Calculated properties

crystal	space group	case	theory	room-temperature resistivity [μΩ-cm]	lab value
iridium (Ir)	-	uniaxially strained by +3.6% along [001]	PBEsol	5.0	unstrained Ir (Fm-3m): resistivity = 5.3 μΩ cm (298 K, near room temperature)
rock-salt lanthanum monosulfide	Fm-3m, No. 225	under biaxial strain of +1% in the (001) plane	r²SCAN	18.8	unstrained LaS (cubic, Fm-3m): resistivity = 25 μΩ cm
rock-salt ScAs	Fm-3m	at 8 GPa	r²SCAN	12.4	ScAs (Fm-3m) at ambient pressure: resistivity = 219 μΩ cm (powder, 300 K, four-lead)
elemental silver (Ag)	-	under biaxial strain of +1.5% in the (001) plane	r²SCAN	1.8	unstrained Ag (cubic, Fm-3m): resistivity = 1.59 μΩ cm (293 K)
TaAl3	P4/mmm	-	PBEsol	12.9	TaAl3 (I4/mmm): resistivity = 141.9 μΩ cm
MoRu3	P-6m2	-	PBEsol	16.0	-
TaWMo₂	Cmm2, No. 35	-	PBEsol	5.1	-
TiTaW2	P4mm	-	PBEsol	17.0	-